Computed values

| compound | space group | case | functional | remark | calculated energy band gap [eV] | experimental value |
|---|---|---|---|---|---|---|
| Cs2 Na1 O4 Sb1 | I-4 | - | LDA | - | 2.70 | - |
| Cu2 Ga1 In1 O4 | P-3m1 | - | rSCAN | - | 0.75 | - |
| Rh6ZnPt | Cmmm | - | HSE06 | - | 0.00 | - |
| wurtzite BeO | P63mc | +3.6% shear strain between [11-20] and [1-100] | DSH | - | 11.43 | unstrained BeO (P63mc): band gap 10.6 eV |
| La4PdAg3 | Pmm2 | +0.75% biaxial strain in the (001) plane | GGA-PBEsol | - | 0.00 | - |
| Br1 Cl2 K3 | P-3m1 | - | LDA | - | 4.53 | - |
| monoclinic zirconium dioxide | P2<sub>1</sub>/c | +4.5% shear strain between [010] and [100] | HSE06 | - | 5.30 | unstrained ZrO2 (P21/c): band gap 5.5 eV |
| Mo2Ga2C | P63/mmc | -0.8% uniaxial strain along [0001] | LDA | - | 0.00 | unstrained Mo2Ga2C (P63/mmc): band gap 0 eV (metallic, no gap) |
| CuCl2 | - | sheet, -2.4% uniaxial strain in its plane, at right angles to a shortest lattice vector | HSE03 | - | 2.20 | - |
| Ba1 Cs2 F2 Sr1 Te2 | P4mm | - | mTASK | - | 3.16 | - |
| Cu1 Ir1 Mo4 Ta1 W1 | Pmm2 | - | HSE06 | - | 0.00 | - |
| In4HgTe3 | P2/c | - | HSE06 | - | 0.00 | - |
| tungsten diselenide | P-6m2 | - | DD-RSH-CAM | - | 1.62 | WSe2 (phase not stated): band gap 1.2 eV (indirect, bulk, p-type) |
| Au1 In2 Ni2 Pd1 | Cmmm | - | HSE06 | - | 0.00 | - |
| Ag1 Cl3 Mg1 | P-31m | - | LDA | - | 2.90 | - |
| Cl6 Pd1 Sr1 | R-3m | - | HSE06+D3 | doubtful: it relaxed to a cell whose proportions differ from the given one's by over 8% | 2.09 | - |